Computed values

According to Stillinger-Weber (force field), Cd3Hg2Zn2Se7 in No. 160 has a c44 of 21.20 GPa, a Poisson's ratio (Hill) of 0.302, a speed of sound (longitudinal, polycrystalline) of 3.769 km s⁻¹, a transverse elastic wave velocity in the polycrystal of 2.009 km s⁻¹ and a Debye temperature derived from elastic moduli of 224.8 K.
At the BEEF-vdW level, Nb6Cr in No. 12 shows a mean atomic volume of 17 Å3/atom.
According to r2SCAN meta-GGA, L12 MnNi3 in Pm-3m (-0.8% biaxial strain in the (001) plane) has a ρ of 8.652 g/cm3, an average nearest-neighbor distance of 2.489 Å, a minimum distance from Ni to its nearest neighbors of 2.489 Å, a longest center-to-vertex distance in the Ni coordination polyhedron of 2.510 Å and an ε_zz (z normal to the (001) plane) of 0.880 %.
According to HISS, Fr3CsPt2H4 in No. 38 (+3% biaxial strain parallel to (100)) (remark: without LO-TO splitting) has a top zone-centre optical mode of 1956 cm^-1.
According to SevenNet-0 (machine-learned potential), zinc-blende BP (+3% [110]/[001] shear strain) (remark: without LO-TO splitting) has a top zone-centre optical mode of 581 cm^-1. In the lab, unstrained BP (zinc blende, F-43m) shows a highest zone-centre phonon of 794 cm⁻¹ (300 K, Raman scattering).
According to HSE06 hybrid DFT, Nb2Fe3Co in R-3m (remark: doubtful) has a frequency of the lowest Γ-point optical mode (negative values denote imaginary frequencies) of 156.6 cm^-1.
According to TASK, SrCu2SiS4 in No. 121 has a theoretical energy band gap of 2.3 eV. In experiments on SrCu2SiS4 (trigonal), the band gap is 3.04 eV.
At the N12-SX level, Ra2AsI in No. 166 shows a theoretical energy band gap of 2.0 eV.
At the DFT (PBEsol) level, Pd2CuSn2 in No. 164 shows a mean density of states in a window of roughly ±0.2 eV centred on E_F of 0.288 states/eV per atom, a Hill shear modulus of 33.21 GPa, a Hill-averaged Young's modulus of 90.97 GPa, a c11 of 153.2 GPa, a c12 of 104.0 GPa and a c13 of 82.58 GPa.
According to HSE06 hybrid DFT, hexagonal ZrO (+1.6% strain applied along the [1-100] axis) has a theoretical energy band gap of 0.0 eV.
At the PET-OMAD-S (machine-learned potential) level, RuPtP in No. 216 shows a Hill shear modulus of 77.23 GPa, a Hill-averaged Young's modulus of 209.7 GPa, a c11 of 475.4 GPa, a c12 of 129.9 GPa, a c44 of 41.96 GPa and a Poisson's ratio (Hill) of 0.357.
According to PET-OMat-S (machine-learned potential), Pb5C4Ge in No. 119 has a frequency of the lowest Γ-point optical mode (negative values denote imaginary frequencies) of 34.14 cm^-1.
According to r2SCAN meta-GGA, TaCu2In in Fm-3m has a formation enthalpy of 0.2 eV/atom.
According to PBEsol+D3(BJ), GaAlN2 in P4/mmm (-2% biaxial strain in the (100) plane) has a theoretical energy band gap of 1.4 eV.
At the PET-MAD-S 1.6 (machine-learned potential) level, Ga5P2As2Sb in R3m (on the lattice of In5P2As2Sb) shows a frequency of the lowest Γ-point optical mode (negative values denote imaginary frequencies) of 43.04 cm^-1.
At the HSE06 hybrid DFT level, ZrSiO4 in No. 216 shows a theoretical energy band gap of 6.4 eV. Measurements on ZrSiO4 (amorphous) find a band gap of 6.0 eV.